Calculated properties

A neutral vacant yttrium site in rhombohedral NaYS2 (sodium yttrium sulfide) in R-3m (supercell of 28 atoms) was studied in r²SCAN, where its average outward displacement of the defect's nearest neighbors equals 0.061 Å and its largest displacement of a host atom equals 0.103 Å.
A neutral gold-on-yttrium antisite defect in half-Heusler PbAuY (supercell of 24 atoms) was studied in WC, where its D(E) averaged from about 0.4 eV below to about 0.4 eV above E_F equals 0.304 states/eV per atom.
A neutral vacant indium site in a sheet of GaInSe2 (supercell of 32 atoms) was studied in TPSS, where its calculated widest DOS gap near the Fermi level E_F equals 1.104 eV and its calculated energy of the lowest unoccupied state relative to the highest occupied state equals 0.000 eV.
Within PBEsol, a (100) slab of Mo2SiGe (≈10 Å thick, Mo → Nb substitution at the outermost Mo sites) is found to have a work function Φ of 4.05 eV.
A neutral Ge interstitial in Sn2GeSi in P3m1 (32-atom cell) was studied in LDA, where its largest displacement of a host atom equals 0.134 Å.
Within CHGNet 0.3.0 (machine-learned potential), orthorhombic TiHf3O8 in Immm (remark: doubtful: the cell and its end members may not have kept one structure) is found to have an energy of mixing ΔE_mix (reference states: TiO2 and HfO2, both in space group P42/mnm) of 11.62 meV per atom.
a rhombohedral ZnHg4Se5(11-20) slab in R3m (6.5 Å thick film) was studied in PBE, where its E_surf equals 0.16 J/m^2.
Mg3Zn2CdTe6 in Cm was studied in GLLB-SC, where its calculated band gap equals 2.35 eV.
a hexagonal VNb3N4(11-20) slab in P-6m2 (5.8 Å thick film) was studied in PBE, where its work function Φ equals 3.99 eV.
monoclinic Zn2Mg3O5 in C2/m was studied in PBEsol, where its lattice constant a equals 9.941 Å, its b lattice parameter equals 2.998 Å and its cell parameter along the c axis equals 7.328 Å.
trigonal In2BAs3 in P3m1 was studied in PBE, where its D(E) averaged from about 0.2 eV below to about 0.2 eV above E_F equals 0.068 states/eV per atom.
Within PBE, a neutral interstitial fluorine atom in tetragonal Mg2TeS in P-4m2 (supercell of 32 atoms) is found to have a largest displacement of a host atom of 0.348 Å.
Within PBEsol, a (100) slab of NiSi (nickel monosilicide) (~10 Å thick) is found to have a lattice constant a of 3.371 Å, a b lattice parameter of 5.511 Å, an average distance from each atom to its closest neighbor of 2.264 Å and a geometric thickness (center to center of the outermost atoms) of 9.208 Å.
Within r²SCAN, mercury substituting for aluminum (site 4 of 5) in monoclinic Al5In3P8 in Cm (site fraction 1/10) (remark: doubtful) is found to have a net spin magnetisation per cell of 0.333 μ_B and a maximum site-projected spin moment of 0.090 μ_B.
tetragonal NbTiZrN3 in I4mm (with -1% equibiaxial strain applied parallel to (001)) was studied in PBE, where its lattice constant a equals 3.105 Å and its cell parameter along the c axis equals 13.40 Å.
Within PBE+D3(BJ), trigonal Mo3WS3Se5 in P3m1 is found to have a calculated widest DOS gap near the Fermi level E_F of 0.243 eV and a calculated energy of the lowest unoccupied state relative to the highest occupied state of 0.243 eV.
a cubic HAlO2(001) slab in Pa-3 (4.8 Å thick film) was studied in PBEsol, where its VBM depth below vacuum equals 6.82 eV.
Within PBE, the (11-20) surface of Ge5Si in P3m1 (6.1 Å film, hydrogen-capped) is found to have a VBM depth below vacuum of 4.67 eV.
Within PBE+D3(BJ), Br substituting for Se in 2H-WSe2 in P63/mmc (1 in 16) is found to have a lattice constant a of 3.273 Å, a cell parameter along the c axis of 12.81 Å, an average distance from the dopant site to its 3 nearest neighbors of 2.625 Å and a change in cell volume per atom of -0.264 %.
Within PBE, a tetragonal WGeSi(110) slab in I4mm (9.3 Å thick film) is found to have a work function Φ of 4.37 eV.
Within PBE, the (111) surface of CoPd3 in Pm-3m (6.7 Å film) is found to have a total magnetic moment per atom of 0.77 μB/atom.
a trigonal Al2InP3(11-20) slab in P3m1 (8.0 Å thick film) was studied in PBE, where its E_surf equals 0.72 J/m^2.
Within PBE, Re substituting for W in ZrWS3Se in P3m1 (1 in 4) (remark: doubtful: it includes the strain energy of another functional's geometry) is found to have a substitution energy E_sub of 1.36 eV.
Within PBEsol, a (110) slab of InAu (~8 Å thick) is found to have a work function Φ of 4.48 eV.
an orthorhombic Sc2InN3(010) slab in Immm (6.8 Å thick film) was studied in LDA, where its VBM depth below vacuum equals 4.45 eV.
Co2AlFe in P4/mmm was studied in PBE, where its G_VRH equals 100.0 GPa, its Young's modulus (Voigt–Reuss–Hill average) equals 254.4 GPa, its maximum site-projected spin moment equals 2.749 μ_B and its energy of mixing ΔE_mix (reference states: CoFe and CoAl, both in space group Pm-3m) equals 4.334 meV per atom. Experimentally, CoFe0.5Al0.5 (Pm-3m) has an ordered moment of 2.68 μB (film, 10 nm, for Fe, 300 K, XMCD sum rules).
Within HSE06@PBE, a WZ gallium arsenide(10-10) slab (13.9 Å thick film) is found to have a calculated band gap of 1.47 eV. When bulk GaAs (phase not stated) is measured, the band gap is 1.43 eV (E0 gap).
Within SCAN, a monoclinic In2SbBi(010) slab in P2_1/m (9.7 Å thick film) is found to have a work function Φ of 4.21 eV.
monoclinic AlGaP2 in Cm was studied in PBEsol, where its ΔE_f equals -0.49 eV/atom.
Nickel substituting for ruthenium in orthorhombic RuB2 (ruthenium diboride) in Pmmn (site fraction 1/8) was studied in PBEsol, where its substitution energy E_sub equals 1.46 eV.
Within PBEsol, trigonal Ti2HfN3 in P-3m1 is found to have an elastic modulus C33 of 491.1 GPa, an elastic modulus C44 of 213.5 GPa, an isotropic Poisson ratio (VRH) of 0.234, a polycrystalline P-wave velocity of 7.808 km/s, a polycrystalline shear wave velocity of 4.603 km/s and an elastic Debye temperature θ_D of 704.4 K.
tetragonal CoRuSi2 in P4/mmm was studied in PBE, where its elastic modulus C13 equals 151.3 GPa, its elastic modulus C33 equals 408.4 GPa and its elastic modulus C44 equals 66.37 GPa.